Simulation summary

In the lab, Cu3KS2 (C2/m) shows a band gap of 1.46 eV (powder, UV-vis absorption). With r2SCANh, we obtain for Cu3KS2 (C2/m) (on the r2SCAN structure) a theoretical direct gap E_g^dir of 1.51 eV.

With vdW-DF3-opt2, we obtain for UAs2 (P4/nmm) (remark: in its own antiferromagnetic order) a total magnetic moment per atom of 0.00 μ_B/atom.

Calculations on Th3P4-type La3Se4 with GGA-PBE yield a total magnetic moment per atom of 0.00 μ_B/atom.

With GGA-PBEsol, we obtain for chalcopyrite ZnSiAs2 a static dielectric constant ε_0 of 14.5.

In the lab, Mo3Fe2O8 (P63mc) shows a = 5.773, c = 10.054 Å (diffraction). With r2SCANh, we obtain for kamiokite (Mo3Fe2O8) a cell length a of 5.749 Å and a lattice parameter c of 10.041 Å.

With HSEsol, we obtain for 1T-ZrS2 (P-3m1) (remark: the highest of several in any direction) a LO phonon frequency at Γ of 363 1/cm.

With LAK, we obtain for Ca5P3O12F (P63/m) a theoretical electronic band gap of 6.34 eV.

With OFR2, we obtain for rock salt CrN (Fm-3m) (remark: the same as without the splitting, since it is a metal in OFR2) a highest vibrational frequency at Γ including longitudinal-transverse optical splitting of 551 1/cm.

Experimentally, VCl3 (R-3) has a formation enthalpy of -134 kcal/mol, or -1.453 eV/atom (BiI3 type, 298 K). With r²SCAN, we obtain for VCl3 (R-3) an E_form of -1.63 eV atom⁻¹.

With HSE06+D3, we obtain for α-Na3SbS4 a theoretical electronic band gap of 3.15 eV.

Measurements on ZrO2 (P21/c) find a = 5.147, b = 5.204, c = 5.313 Å (X-ray powder diffraction, on the paper's own axes). With r²SCAN, we obtain for monoclinic ZrO2 (P21/c) a cell length a of 5.154 Å, a b-axis lattice constant of 5.226 Å, a lattice parameter c of 5.332 Å and a unit-cell angle β of 99.41 °.

Calculations on omeiite (OsAs2) (Pnnm) with revPBE yield an E_form of -0.15 eV atom⁻¹.

When Zn3P2 (P42/nmc) is measured, the band gap is 1.5 eV. With B3LYP, we obtain for tetragonal Zn3P2 a theoretical electronic band gap of 1.53 eV.

With r2SCANh, we obtain for EuLi2GeS4 (I-42m) an E_form of -1.45 eV atom⁻¹.

With vdW-DF2, we obtain for melilite-type CdSr2Ge2OS6 an E_form of -1.34 eV atom⁻¹.

Calculations on CeTe3 (Cmcm) with vdW-DF-cx yield a spin moment at the Ce site of 0.64 μ_B.

With r2SCAN+rVV10, we obtain for Sn2Rh (I4/mcm) an E_form of -0.40 eV atom⁻¹.

With SCAN, we obtain for Al14Ca12O33 (I-4) a cell length a of 11.975 Å and a lattice parameter c of 11.876 Å.

Measurements on PbS (Fm-3m) find a band gap of 0.4 eV (galena). With r²SCAN, we obtain for galena (PbS) (Fm-3m) a theoretical electronic band gap of 0.71 eV.

In the lab, TbMnO3 (Pnma) shows a smallest direct gap of 1.7 eV (single crystal, 295 K, ellipsometry). With SCAN, we obtain for TbMnO3 (Pnma) (remark: 4f levels left out) a theoretical electronic band gap of 1.36 eV.

Experiment gives SnZnCu2S4 (I-4) a = 5.419, c = 10.854 Å (powder, stoichiometric, cooled at 1 K/h). Calculations on kesterite-type SnZnCu2S4 with DFT-LDA yield a cell length a of 5.317 Å and a lattice parameter c of 10.643 Å.

Measurements on Sn3N4 (Fd-3m) find a band gap of 1.6 eV (γ, spinel, direct, approximate). Calculations on spinel Sn3N4 (Fd-3m) (on the r2SCAN structure) with PBE0 yield a theoretical direct gap E_g^dir of 2.29 eV.

In experiments on MgCa2Si2O7 (P-421m), the bulk modulus is 99 GPa (powder, synchrotron X-ray diffraction below about 1.7 GPa). Calculations on melilite-type MgCa2Si2O7 with SCAN yield a bulk modulus K of 98 GPa.

With vdW-DF3-opt2, we obtain for CuSiO3·H2O (R-3) a polycrystalline shear modulus G of 39.5 GPa, a Young's modulus (isotropic average) of 104 GPa, a ν (polycrystalline) of 0.312, a C11 of 148 GPa, a C12 of 69.4 GPa and a C13 of 58.3 GPa.

As measured, ZnAs2 (P21/c) has a = 9.287, b = 7.691, c = 8.01 Å (X-ray diffraction, on the paper's own axes). Calculations on ZnAs2 (P21/c) with r2SCAN+rVV10 yield a cell length a of 9.239 Å, a b-axis lattice constant of 7.650 Å, a lattice parameter c of 7.976 Å and a unit-cell angle β of 102.47 °.

Experiment gives IrLi2O3 (C2/m) a highest zone-centre phonon of 640 cm⁻¹ (powder, micro-Raman). Calculations on α-IrLi2O3 (C2/m) with r²SCAN (remark: without LO-TO splitting) yield a highest phonon wavenumber at q = 0 (without LO–TO splitting) of 625 1/cm.

In experiments on ZnTm (Pm-3m), the volume is 21.70 Å³/atom (diffraction). With vdW-DF-cx, we obtain for ZnTm (Pm-3m) a V/N of 20.8 Å³ per atom.

In experiments on SnPtMn (F-43m), the saturation moment per atom is 1.14 μB (C1b). With vdW-DF3-opt2, we obtain for half-Heusler SnPtMn a total magnetic moment per atom of 1.20 μ_B/atom.

Calculations on NdTe2 (P4/nmm) with r2SCAN+rVV10, corrected for spin-orbit coupling yield an E_form of -1.48 eV atom⁻¹.

In the lab, IrLu (Pm-3m) shows a = 3.33 Å (CsCl type). Calculations on CsCl-type IrLu with optB86b-vdW yield a cell length a of 3.332 Å.

In experiments on Ge3N4 (phase not stated), the formation enthalpy is -15.1 kcal/mol (298 K). Calculations on gamma-Ge3N4 with revTPSS yield an E_form of -0.02 eV atom⁻¹.

Calculations on C15 Co2Ta with r2SCAN+rVV10, corrected for spin-orbit coupling yield an E_form of -0.11 eV atom⁻¹.